DFT results

Nb2C in P-3m1 by rev-vdW-DF2 => DOS near EF (about ±0.2 eV) 0.457 states/eV per atom
YLa5As6 in C2/m by DFT-r2SCAN => DOS near EF (about ±0.4 eV) 0.084 states/eV per atom
AlInP2 in P3m1, in the unit cell of InAlAs2 by WC => computed VBM–CBM gap 0.9 eV [expt.: In0.5Al0.5P (zincblende random alloy, F-43m): smallest direct gap 2.6 eV (film, low-temperature optical absorption)]
NbOBrI2 in C2/m, +1% biaxial strain in the (010) plane by r2SCAN+D3(BJ) => volume per atom 30 Å3/atom
Sn2CsBr5 in I4/mcm, +3% strain applied along the [110] axis by DFT-r2SCAN => lattice parameter a 8.686 angstrom, c-axis lattice parameter 15.47 angstrom, density 4.384 g cm⁻³, average nearest-neighbour interatomic distance 2.890 angstrom, minimum first-shell distance around Br 2.704 angstrom, longest Br bond length in the first coordination shell 3.208 angstrom [expt.: unstrained Sn2CsBr5 (I4/mcm): a = 8.483, c = 15.28 Å (diffraction structure refinement)]
Be2Zn3S5 in R3m, at 10 GPa by DFT-PBEsol => CBM effective mass 0.40 m_0
Ni4CoMn3 in I4/mmm by SevenNet-0 (machine-learned potential) (remark: doubtful: it relaxed to a cell whose proportions differ from the given one's by over 8%) => bulk modulus 122 GPa
BeNa2GeP2 in P3m1, in the unit cell of Na2BeGeAs2 by DFT-PBEsol => computed VBM–CBM gap 1.0 eV
K2MnF5 in P4/mmm by PET-OMat-S (machine-learned potential) (remark: not the ground state) => lowest optical-branch frequency at the BZ center (negative for an imaginary mode) 34.77 cm⁻¹
CrNi7 in P4/mmm by DFT-PBEsol => volume per atom 10 Å3/atom
AgSb2Br12 in P-1, biaxially strained by -1.2% in the (001) plane by r2SCAN+D3(BJ) => DOS near EF (about ±0.4 eV) 0.446 states/eV per atom, strain energy per atom 0.811 meV/atom, average of the two in-plane principal stresses (tension taken as positive) -0.344 GPa
VTiS3Se in Pm by DFT-HSE06 => magnetic moment per atom 0.2 μB per atom